ordered MgSe0.5S0.5 in Pna21, no. 33 / HSE / computed Eg^dir 4.00 eV / density ρ 2.71 g/cm^3 / E_compound − E_competing phases 10 meV atom⁻¹
SnLiF3 in R3m, no. 160 / HSE / computed Eg^dir 5.13 eV
CoSbS (cobalt sulfoantimonide) in P213, no. 198 / HSE / computed Eg^dir 1.58 eV; vs measured: CoSbS (Pbca): band gap = 0.69 eV (thermal gap from high-temperature resistivity, Arrhenius fit of resistivity)
RbTlHfSe3 in P21/m / r2SCAN+rVV10 / computed Eg^dir 1.26 eV
Zn2Ge3O8 in C2/m, no. 12 / HSE / computed Eg^dir 4.43 eV
Ga2GeO5 in I41/amd, no. 141 / HSE / computed Eg^dir 4.32 eV
Ti3SnO8 in Cmmm / PBE0 / computed Eg^dir 4.18 eV / computed Eg (with SOC) 4.18 eV / density ρ 5.04 g/cm^3 / E_compound − E_competing phases 47 meV atom⁻¹
CaTa2O6 (calcium metatantalate) in Pbcn, no. 60 / HSE / computed Eg^dir 6.08 eV / computed Eg (with SOC) 6.03 eV / density ρ 7.23 g/cm^3 / E_compound − E_competing phases 20 meV atom⁻¹; vs measured: CaTa2O6 (phase not stated): band gap = 4.0 eV
Ti2CaBaO6 in I4mm, no. 107 / HSE / computed Eg^dir 3.55 eV
Sr3Nd4O9 in Cc / HSE (remark: 4f levels left out) / computed Eg^dir 5.40 eV
Li3VO4 (trilithium vanadate) in Pmn21, no. 31 / r2SCAN+rVV10 / computed Eg^dir 4.51 eV; vs measured: optical gap = 3.87 eV (single crystal, UV-visible transmission edge)
CuZn2GaS4 in I-42m / HSE / computed Eg^dir 2.58 eV / density ρ 4.18 g/cm^3 / E_compound − E_competing phases 2 meV atom⁻¹
Fe2Ba3O6 in I4/mmm, no. 139 / HSE / computed Eg^dir 3.17 eV
AlCd2AgSe4 in I-42m, no. 121 / HSE / computed Eg^dir 1.82 eV
NaCo2(SeO4)2(OH)·H2O in Cm, no. 8 / HSE / computed Eg^dir 3.94 eV
ilmenite cadmium metatitanate / r²SCAN / computed Eg^dir 3.60 eV; vs measured: CdTiO3 (R-3): band gap = 3.98 eV (film, 125.07 nm, UV-Vis transmission)